Compound & Symmetry & Case & Method & Result & measured \\
\hline
ZnTi & P4/nmm & - & r2SCAN meta-GGA & phonon-limited basal-plane resistivity at 300 K 40.30 micro-ohm cm; phonon-limited resistivity along the c axis at 300 K 74.91 micro-ohm cm; electron-phonon mass enhancement parameter λ 0.777; electronic MFP λ_e (T = 300 K) 3.445 nm & - \\
ZrW₂Mo₂C₅ & P3m1 & keeping the TaW₂Mo₂C₅ lattice & DFT (PBEsol) & phonon-limited basal-plane resistivity at 300 K 16.67 micro-ohm cm; phonon-limited resistivity along the c axis at 300 K 55.75 micro-ohm cm; electron-phonon mass enhancement parameter λ 0.406; electronic MFP λ_e (T = 300 K) 8.960 nm & - \\
ScRh2Si2 & I4/mmm & - & r2SCAN meta-GGA & phonon-limited basal-plane resistivity at 300 K 25.27 micro-ohm cm; phonon-limited resistivity along the c axis at 300 K 11.50 micro-ohm cm; electron-phonon mass enhancement parameter λ 0.303; electronic MFP λ_e (T = 300 K) 9.117 nm & - \\
La₂AuO₂ & I4/mmm & keeping the Y₂AuO₂ lattice & DFT (PBEsol) & phonon-limited basal-plane resistivity at 300 K 10.27 micro-ohm cm; phonon-limited resistivity along the c axis at 300 K 235.0 micro-ohm cm; electron-phonon mass enhancement parameter λ 0.188; electronic MFP λ_e (T = 300 K) 18.17 nm & - \\
La₃N₂S & P3̄m1 & - & r2SCAN meta-GGA & phonon-limited basal-plane resistivity at 300 K 26.91 micro-ohm cm; phonon-limited resistivity along the c axis at 300 K 155.9 micro-ohm cm; electron-phonon mass enhancement parameter λ 0.317; electronic MFP λ_e (T = 300 K) 7.689 nm & - \\
AlB2-type ZrB₂ & - & - & r2SCAN meta-GGA & phonon-limited basal-plane resistivity at 300 K 4.863 micro-ohm cm; electron-phonon mass enhancement parameter λ 0.126; electronic MFP λ_e (T = 300 K) 46.85 nm & resistivity = 10 μΩ cm (AlB2-type hexagonal, ceramic, 300 K, four-probe ac resistivity) \\
ScZrSnN & P6₃mc & keeping the ScTiSnN lattice & DFT (PBEsol) & phonon-limited basal-plane resistivity at 300 K 12.29 micro-ohm cm; phonon-limited resistivity along the c axis at 300 K 23.68 micro-ohm cm; electron-phonon mass enhancement parameter λ 0.295; electronic MFP λ_e (T = 300 K) 10.71 nm & - \\
CaY2Pt3 & P4/mmm & - & r2SCAN meta-GGA & phonon-limited basal-plane resistivity at 300 K 8.273 micro-ohm cm; phonon-limited resistivity along the c axis at 300 K 8.613 micro-ohm cm; electron-phonon mass enhancement parameter λ 0.253; electronic MFP λ_e (T = 300 K) 13.59 nm & - \\
CuNi4AlP & P4/mmm & - & r2SCAN meta-GGA & phonon-limited basal-plane resistivity at 300 K 12.14 micro-ohm cm; phonon-limited resistivity along the c axis at 300 K 7.202 micro-ohm cm; electron-phonon mass enhancement parameter λ 0.205; electronic MFP λ_e (T = 300 K) 13.15 nm & - \\
Ti₂GaN & R3m & - & r2SCAN meta-GGA & phonon-limited basal-plane resistivity at 300 K 18.88 micro-ohm cm; phonon-limited resistivity along the c axis at 300 K 44.26 micro-ohm cm; electron-phonon mass enhancement parameter λ 0.304; electronic MFP λ_e (T = 300 K) 6.505 nm & - \\
ZnNi₂In & P6₃/mmc & - & r2SCAN meta-GGA & phonon-limited basal-plane resistivity at 300 K 7.329 micro-ohm cm; phonon-limited resistivity along the c axis at 300 K 12.43 micro-ohm cm; electron-phonon mass enhancement parameter λ 0.246; electronic MFP λ_e (T = 300 K) 11.79 nm & - \\
GaAl₅ & P3̄m1 & - & r2SCAN meta-GGA & phonon-limited basal-plane resistivity at 300 K 3.795 micro-ohm cm; phonon-limited resistivity along the c axis at 300 K 3.450 micro-ohm cm; electron-phonon mass enhancement parameter λ 0.493; electronic MFP λ_e (T = 300 K) 16.90 nm & - \\